Calculated properties

W3RuCN3 [No. 187] by PET-OMAD-S (machine-learned potential) (remark: without LO-TO splitting) => highest-frequency Γ mode without LO–TO splitting 656 cm-1
La2Pt4ZnAg3 intermetallic [No. 21] by rev-vdW-DF2 => calculated band gap E_g 0.00 eV
BP [No. 187], -3% [1-100] uniaxial strain, lateral dimensions fixed by LDA => softest optical mode frequency at q = 0 (negative if unstable) 39.97 cm-1
BS [No. 164] by rVV10 => volume per atom 14.1 A^3/atom
antifluorite Li2O, +4.5% [001] uniaxial strain, lateral dimensions fixed by PBEsol+D3(BJ) (remark: without LO-TO splitting) => highest-frequency Γ mode without LO–TO splitting 569 cm-1 [observed: unstrained Li2O (antifluorite, Fm-3m): highest zone-centre phonon 520 cm⁻¹ (powder, Raman spectroscopy)]
cobalt hafnium silicide (Co2HfSi2) [No. 139], +0.75% isotropic strain within the (100) plane by PBEsol => volume per atom 13.1 A^3/atom
WVCN [No. 31] by HSE06 => calculated band gap E_g 0.00 eV
cadmium lead tin sulfide (CdPb3Sn2S6) [No. 6], at 1.5 GPa by r²SCAN (remark: without LO-TO splitting) => highest-frequency Γ mode without LO–TO splitting 256 cm-1
Ba3SiSeS3O [R3m] by MACE-MPA-0 (machine-learned potential) => ΔE_f -1.88 eV per atom
SbGa3Se4Te2 [Cm] by r²SCAN (remark: without LO-TO splitting) => highest-frequency Γ mode without LO–TO splitting 265 cm-1
hexagonal Sb2Te [No. 164], under biaxial strain of +1.5% in the (10-10) plane, other dimensions fixed by r2SCAN+D4 => density of states within about 0.2 eV of the Fermi energy 0.061 states/eV per atom
AlBNP [Pmm2], -3% biaxial strain in the (010) plane by CHGNet 0.3.0 (machine-learned potential) (remark: doubtful: it relaxed to a cell whose proportions differ from the given one's by over 8%) => elastic strain energy 8.781 meV per atom, mean in-plane stress σ_∥ (positive = tensile) -3.895 GPa